First-principles data

Compound, Symmetry, Functional, Bulk modulus B0 [GPa], lab value
MnRe3Al2, Amm2, MACE-MPA-0 (machine-learned potential), 225, -
SrAu2Cu, R-3m, DFT (PBEsol), 65, -
MgNb3O8, "Cm, monoclinic", MACE-MPA-0 (machine-learned potential), 139, -
Li5Sc3, "Cmmm, orthorhombic", PET-OMAD-S (machine-learned potential), 28, -
Y4BiTe3, "Cmmm, orthorhombic", DFT (r2SCAN), 64, -
Ti2Pd2Ag, "P4/mbm, tetragonal", EAM (force field), 118, -
FePd3, "I4/mmm, tetragonal", MEAM (force field), 175, "FePd3 (atomically ordered cubic (Cu3Au type), Pm-3m): bulk modulus = 188 GPa (single crystal, high-pressure single-crystal neutron diffraction)"
Sr3NiAg, "C2/m, monoclinic", DFT (PBEsol), 16, -
Hf2WPt, "Cmmm, orthorhombic", PET-OMat-S (machine-learned potential), 178, -
BaPbHgO2Br2, Cm, DFT (PBEsol), 35, -
Gd2S3-type scandium(III) oxide, -, DFT (r2SCAN), 181, Sc2O3 (Ia-3): bulk modulus = 188 GPa (isothermal)
Cd3InGaO6, "R3m, rhombohedral", MACE-MPA-0+D3(BJ) (machine-learned potential), 122, -
NiC2N2Se2, "C2/m, monoclinic", rev-vdW-DF2, 26, -
La5Ag4Cu, "P4/mmm, tetragonal", PET-MAD-S 1.6 (machine-learned potential), 53, -
PtCuAl4, C2/m, PET-OMAD-S (machine-learned potential), 107, -
Fe3Ir, "Pmmn, orthorhombic", PET-OMat-S (machine-learned potential), 262, -
PdNiCu, I4mm, EAM (force field), 132, -
SrCaGe, "P4/nmm, tetragonal", DFT (r2SCAN), 34, -
Ti2MoAu, "P4/mmm, tetragonal", DFT (PBEsol), 174, -
ordered Zn0.2Cd0.8Se0.2S0.8, "P1, triclinic", Stillinger-Weber (force field), 64, -
Na2ZrTeO6, R-3, DFT (PBEsol), 139, -
V5Ga2Si, "I4/mcm, tetragonal", PET-MAD-S 1.6 (machine-learned potential), 172, -
Cr2Pd4AgAu, "I4/mmm, tetragonal", DFT (PBEsol), 173, -
ordered MgSn0.5Si0.5N2, "P2221, orthorhombic", DFT (PBEsol), 151, -